PET-OMat-S (machine-learned potential) predicts that HfTa2Si9C12 (P31m) has an average volume per atom of 11.6 A^3/atom. PBE+U gives MnN2O6 (No. 205) a highest spin moment of any atom of 4.542 Bohr magnetons. DFT (PBE) gives a neutral N vacancy in rock-salt HfN (No. 225) (32-atom supercell, N-rich conditions) a formation enthalpy of 3.06 eV. optB88-vdW gives CuAl7 (C2/m) a density of electronic states g(E) within roughly 0.4 eV on either side of the Fermi level of 0.358 states/eV per atom. HSE06@PBE gives a neutral In antisite on the Al site (next to 4 P) in ordered In0.5Al0.5P0.75As0.25 (No. 25) (periodic cell with 32 atoms) a calculated largest Eg near the Fermi energy of 2.053 eV and a calculated HOMO-LUMO gap of 2.053 eV. HSE06@PBE predicts that NaLiCO3 (No. 12) has a calculated bandgap energy of 6.00 eV. PBE+D3(BJ) gives the (11-20) surface of Cd5S3SeTe (R3m) (4.2 Å film) a CBM depth below vacuum of 3.65 eV. DFT (PBEsol) gives RuNiSi4 (P4/mmm) a density of electronic states g(E) within roughly 0.2 eV on either side of the Fermi level of 0.356 states/eV per atom, a GH of 44.54 GPa, a Young's modulus (Voigt–Reuss–Hill average) of 122.9 GPa, a C11 of 213.5 GPa, a C12 of 132.6 GPa and a C13 of 157.2 GPa. DFT (PBE) predicts that an α-Ga(010) slab (15.3 Å thick film) has a vacuum work function of 4.58 eV. Experiment gives Ga (Cmce) a work function of 4.36 eV. PBE+D3(BJ) gives LiTi3S6 (No. 164) an a-axis length of 3.364 Å and a c-axis lattice parameter of 17.14 Å. DFT (r2SCAN) predicts that the (110) surface of zinc-blende AlP (F-43m) (5.8 Å film) has a γ_surf of 1.11 J m⁻². SevenNet-0 (machine-learned potential) gives a SnGe5(110) slab (No. 12) (7.9-Å-thick slab passivated with hydrogen) a surface formation energy with respect to the bulk and H2 molecules of 0.148 J m⁻². PBE+D3(BJ) predicts that a neutral Zn vacancy (site 4 of 6) in Zn6S5Se (No. 156) (36-atom supercell, elemental reference states) has a formation enthalpy of 4.07 eV. SevenNet-0+D3(BJ) (machine-learned potential) predicts that Al2GeSiO7 (No. 8) has a formation enthalpy of -2.64 eV/atom. non-SCC DFTB (tight binding) predicts that beta-Si3N4 (No. 176) has an average volume per atom of 10.5 A^3/atom. Experiment gives Si3N4 (P63/m) a volume of 10.40 Å³/atom (295 K, diffraction). rVV10 gives ordered SnS1.25Te0.75 (No. 160) a calculated bandgap energy of 0.00 eV. hybrid DFT (HSE06) gives vanadium substituting for Si (site 2 of 2) in TiSiC2 (No. 156) (25% V-doped, at a (0001) biaxial strain of +2% (ordered structure's axes)) a calculated largest Eg near the Fermi energy of 0.539 eV and a calculated HOMO-LUMO gap of 0.000 eV. DFT (PBE) gives a MgCd2O3(11-20) slab (No. 156) (7.0 Å thick film) a CBM depth below vacuum of 4.48 eV. DFT (PBEsol) gives a Nb2CN(11-20) slab (No. 166) (6.3 Å thick film) a vacuum work function of 3.87 eV. DFT (r2SCAN) gives N substituting for C in alpha-Ti3C2Si (1/16 substitution) a density of electronic states g(E) within roughly 0.4 eV on either side of the Fermi level of 0.307 states/eV per atom. vdW-DF gives ordered In0.6Ga0.2Al0.2P0.2As0.8 (No. 8) a directionally averaged hole effective mass (harmonic mean) of 0.081 m₀. DFT (r2SCAN) gives polar orthorhombic HfO2 (No. 29) an a-axis length of 5.222 Å, a unit cell dimension b of 5.008 Å and a c-axis lattice parameter of 5.037 Å. DFT (LDA) predicts that a two-dimensional crystal of ordered InTe0.5Se0.5 (No. 186) (2-layer-thick film) has a directionally averaged hole effective mass (harmonic mean) of 1.929 m₀. DFT (r2SCAN) predicts that a neutral Hf vacancy (next to 5 S and 1 Se) in a sheet of ordered HfS1.5Se0.5 (36-atom supercell, elemental reference states) has a formation enthalpy of 7.48 eV.